At the PET-OMat-S+D3(BJ) (machine-learned potential) level, Ga4TeSe2S [P3m1] shows a compression modulus of 30 GPa.
At the PBE level, TaNbP2 [Imm2] shows a compression modulus of 197 GPa.
At the PBEsol level, fcc Ru shows a compression modulus of 342 GPa. Experiment gives Ru (hcp, P63/mmc) a bulk modulus of 348 GPa (powder, 300 K, diamond-anvil cell x-ray diffraction).
According to MACE-MPA-0+D3(BJ) (machine-learned potential), La2Cl3I3 [Amm2] has a compression modulus of 25 GPa.
At the PBEsol level, fcc Ag shows a compression modulus of 120 GPa. Experimentally, it has a bulk modulus of 103.6 GPa.
At the optB88-vdW level, NbTaC2 [P4/mmm] shows a compression modulus of 311 GPa.
At the PBE level, RuCoAl2 [Fm-3m] shows a compression modulus of 191 GPa.
At the WC level, MgGeN2 [R-3m] (constrained to the MgSnN2 lattice) shows a compression modulus of 82 GPa.
According to PET-OMat-S (machine-learned potential), Fe3PtPdNi [Pmm2] has a compression modulus of 97 GPa.
According to SevenNet-0+D3(BJ) (machine-learned potential), Hg4Se3Te [P3m1] has a compression modulus of 45 GPa.
According to PET-OMat-S (machine-learned potential), SrLiMnAs2 [I-4m2] has a compression modulus of 43 GPa.
According to PET-OMat-S (machine-learned potential), Pb3CdTe4 [R-3m] has a compression modulus of 38 GPa.
According to PET-OMAD-S+D3(BJ) (machine-learned potential), Zn4SeTe3 [Pmm2] has a compression modulus of 57 GPa.
According to PBEsol, Sc2GaAlN4 [P4/mmm] has a compression modulus of 217 GPa.
At the MACE-MPA-0 (machine-learned potential) level, LaAs [P6_3/mmc] (from an initial WZ structure) shows a compression modulus of 57 GPa. Experiment gives LaAs (Fm-3m) a bulk modulus of 92 GPa.
According to PBE, HfSiC2 [P3m1] has a compression modulus of 168 GPa.
According to PET-MAD-S 1.6 (machine-learned potential), GaAl2Bi3 [P3m1] (constrained to the GaAl2Sb3 lattice) has a compression modulus of 65 GPa.
At the PET-MAD-S 1.6 (machine-learned potential) level, SiGe [P-3m1] shows a compression modulus of 77 GPa.
At the PET-OMat-S (machine-learned potential) level, Ru4HfNbSi4 [P4/mmm] shows a compression modulus of 197 GPa.
At the PET-MAD-S 1.6 (machine-learned potential) level, InSrN [P4_2/mmc] (constrained to the LiSrN lattice) shows a compression modulus of 136 GPa.
At the MACE-MPA-0 (machine-learned potential) level, RhAuBi4 [I422] shows a compression modulus of 71 GPa.
According to MACE-MPA-0 (machine-learned potential), SnGeBi4Te8 [C2/m] has a compression modulus of 37 GPa.
At the PBEsol level, rocksalt PbTe shows a compression modulus of 45 GPa. Measurements on PbTe (Fm-3m) find a bulk modulus of 39.76 GPa (NaCl-type, 298 K, adiabatic).
At the PET-MAD-S 1.6+D3(BJ) (machine-learned potential) level, InGa3Te4 [P3m1] shows a compression modulus of 29 GPa.